Calculated properties

At the HSE06 hybrid DFT level, Ca1 Mo1 S4 (C2/m, monoclinic) shows a computed smallest direct gap of 2.00 eV. When O5 Ta2 (Amm2) is measured, the band gap is 4.0 eV (powder, diffuse reflectance). When O5 Ta2 (phase not stated) is measured, the density is 8.2 g/cm³ (given as specific gravity). At the HSE06 hybrid DFT level, O5 Ta2 (C2/m, monoclinic) shows a computed smallest direct gap of 4.98 eV, a mass density of 5.79 g cm⁻³ and a formation energy ΔEcp relative to the most competing phases of 107 meV atom⁻¹. At the HSE06 hybrid DFT level, Hf2 O6 Zr1 (P42/mnm, tetragonal) shows a computed smallest direct gap of 5.52 eV, a computed fundamental gap including spin–orbit effects of 5.52 eV, a mass density of 7.94 g cm⁻³ and a formation energy ΔEcp relative to the most competing phases of 39 meV atom⁻¹. At the HSE06 hybrid DFT level, Lu4 O12 Sn3 (P-1, triclinic) shows a computed smallest direct gap of 4.46 eV, a computed fundamental gap including spin–orbit effects of 4.37 eV, a mass density of 8.64 g cm⁻³ and a formation energy ΔEcp relative to the most competing phases of 12 meV atom⁻¹. At the HSE06 hybrid DFT level, Hg1 Te2 Zn1 (I-42d, tetragonal) shows a computed smallest direct gap of 1.03 eV. At the HSE06 hybrid DFT level, Ca1 Cu1 Li2 N4 P1 Sr1 (P21, monoclinic) shows a computed smallest direct gap of 3.38 eV, a computed fundamental gap including spin–orbit effects of 3.02 eV, a mass density of 3.92 g cm⁻³ and a formation energy ΔEcp relative to the most competing phases of 79 meV atom⁻¹. According to HSE06 hybrid DFT, B2 Ba1 Se6 (Cmce, orthorhombic) has a computed smallest direct gap of 2.64 eV. According to HSE06 hybrid DFT, Al4 Fe1 Os1 (I41/amd, tetragonal) has a computed smallest direct gap of 1.31 eV and a computed fundamental gap including spin–orbit effects of 1.25 eV. According to HSE06 hybrid DFT, O28 Ru8 Sr5 (P-1, triclinic) has a computed smallest direct gap of 1.90 eV. According to HSE06 hybrid DFT, Tl2GeO3 (Cmce) has a computed smallest direct gap of 3.13 eV. According to HSE06 hybrid DFT, 2H-CuInO2 (P63/mmc) has a computed smallest direct gap of 2.63 eV. According to HSE06 hybrid DFT, LiSbS2 (R-3) has a computed smallest direct gap of 2.29 eV. According to r2SCAN+U, O24 Sr8 Ti7 (P21/c, monoclinic) has a computed smallest direct gap of 1.74 eV. According to HSE06 hybrid DFT, Bi2 Cr1 O14 V2 W1 (P-1, triclinic) has a computed smallest direct gap of 2.47 eV and a computed fundamental gap including spin–orbit effects of 2.34 eV. At the HSE06 hybrid DFT level, O25 Si6 Sr4 Y6 (P-6, hexagonal) shows a computed smallest direct gap of 5.09 eV and a computed fundamental gap including spin–orbit effects of 5.09 eV. According to HSE06 hybrid DFT, Pb4Mg2Nb3SbO20 (Pc) has a computed smallest direct gap of 0.82 eV and a computed fundamental gap including spin–orbit effects of 0.85 eV. At the HSE06 hybrid DFT level, NaInSe2 (R-3m) shows a computed smallest direct gap of 2.12 eV and a computed fundamental gap including spin–orbit effects of 1.78 eV. According to HSE06 hybrid DFT, Ga1 Ir1 O12 W2 Y2 (Pc, monoclinic) has a computed smallest direct gap of 2.42 eV. According to HSE06 hybrid DFT, B1 Cl14 Cs1 Zr6 (Cmce, orthorhombic) has a computed smallest direct gap of 1.88 eV. According to HSE06 hybrid DFT, Gd1 Hg10 Li1 S8 Se4 (P1, triclinic) has a computed smallest direct gap of 0.80 eV. According to HSE06 hybrid DFT, Ge4 Mn5 O18 (C2/m, monoclinic) has a computed smallest direct gap of 3.01 eV. According to HSE06 hybrid DFT, CsBa6Ru2Ir3O18 (C2/m) has a computed smallest direct gap of 0.68 eV. According to HSE06 hybrid DFT, Ga1 Hf3 Ni4 Sn3 Ta1 (P-42m, tetragonal) has a computed smallest direct gap of 0.61 eV and a computed fundamental gap including spin–orbit effects of 0.55 eV. At the HSE06 hybrid DFT level, O6 Sb1 Sr2 V1 (Pna21, orthorhombic) shows a computed smallest direct gap of 3.78 eV, a mass density of 4.31 g cm⁻³ and a formation energy ΔEcp relative to the most competing phases of 14 meV atom⁻¹. At the HSE06 hybrid DFT level, BaAl2C2 (P21/m) shows a computed smallest direct gap of 1.26 eV and a computed fundamental gap including spin–orbit effects of 1.18 eV. According to HSE06 hybrid DFT, InAlSe2 (C2/c) has a computed smallest direct gap of 1.94 eV and a computed fundamental gap including spin–orbit effects of 1.85 eV. At the r2SCAN+rVV10 level, Al13 As1 P10 Se3 (P3, trigonal) shows a computed smallest direct gap of 2.09 eV. According to r2SCAN meta-GGA, Hf3 O8 Sn1 (Pmmm, orthorhombic) has a computed smallest direct gap of 3.24 eV. According to r2SCAN+U, CuCrO4 (Cmcm) has a computed smallest direct gap of 1.77 eV. At the r2SCAN meta-GGA level, FeB2 (Pnma) shows a computed smallest direct gap of 0.78 eV. At the HSE06 hybrid DFT level, In2 Se5 (C2/c, monoclinic) shows a computed smallest direct gap of 1.92 eV. Experiment gives Ga2 Sr1 Te4 (I4/mcm) a band gap of 0.93 eV (powder, 295 K, diffuse reflectance). According to HSE06 hybrid DFT, Ga2 Sr1 Te4 (Cccm, orthorhombic) has a computed smallest direct gap of 1.24 eV.